First-principles data

Sb substituting for Ge in orthorhombic CuGeO3 (space group Pmma) (12.5% Sb) was studied in HSE06+D3(BJ) (remark: not the ground state), where its theoretical largest spacing between adjacent energy levels near the Fermi level equals 1.153 eV, its theoretical gap between the highest occupied and lowest unoccupied levels equals 1.120 eV, its total spin moment per cell equals 7 μB and its maximum local spin moment equals 0.776 μB. As measured, undoped CuGeO3 (orthorhombic chain germanate, Pmma) has a band gap of 3.5 eV (optical absorption).
Within HSE06, a neutral germanium antisite on the boron site in Cr5B2Ge (space group I4/mcm) (32-atom simulation cell, with respect to the elemental phases) (remark: doubtful: it includes the strain energy of another functional's geometry) is found to have a defect formation enthalpy ΔH_f of 2.8 eV.
Neutral boron at an interstitial site in TaV2Mn3 (space group P4/mmm) (24-atom simulation cell, with respect to the elemental phases) was studied in HSE06 (remark: doubtful: it includes the strain energy of another functional's geometry), where its defect formation enthalpy ΔH_f equals 2.1 eV.
YNi2Zn(001) surface (space group Pmma) (19.6 Å thick) was studied in PBEsol, where its theoretical band gap E_g equals 0.0 eV.
ZrIn3(100) surface (space group I4/mmm) (6.3 Å thick) was studied in HSE06, where its work function Φ equals 4.1 eV.
Scandium at the tellurium position in TeO2 (tellurium(IV) oxide) (space group C2/c) (substituted fraction x = 1/8) was studied in r²SCAN (remark: doubtful: it includes the strain energy of another functional's geometry), where its ΔE_sub equals -4.5 eV.
Ta2MoMn (space group P4/mmm) was studied in PBEsol, where its lowest Γ-point phonon frequency excluding acoustic modes (imaginary reported as negative) equals 94.95 cm^-1.
Within r²SCAN, SrPdAgSi2(100) surface (space group I-4m2) (8.7 Å thick) is found to have a mean NN distance of 2.574 angstrom, a z_max − z_min of the slab's atomic positions of 6.744 angstrom and a minimum interatomic distance of 2.343 angstrom.
Within LDA, mercury at the zinc position in Sr2RuZnO6 (space group C2/m) (substituted fraction x = 1/4) is found to have a near-Fermi-level density of states (DOS, window half-width ≈ 0.4 eV) of 0.456 states/eV per atom, a spin polarization P close to the Fermi level of 42.11 %, a total spin moment per cell of 7.616 μB and a maximum local spin moment of 1.116 μB.
Within PBEsol, ScCrAs2(11-20) surface (space group R-3m) (5.6 Å thick) is found to have a work function Φ of 4.3 eV.
Manganese at the cobalt position (next to 3 Ga and 6 Zr) in Zr3Co2Ga4 (space group P-6) (substituted fraction x = 1/6) was studied in r2SCAN+rVV10, where its near-Fermi-level density of states (DOS, window half-width ≈ 0.4 eV) equals 0.422 states/eV per atom.
Within HSE06, LiAgHgSnS3Te (space group P1) is found to have a cell volume per atom of 26 Å³ per atom.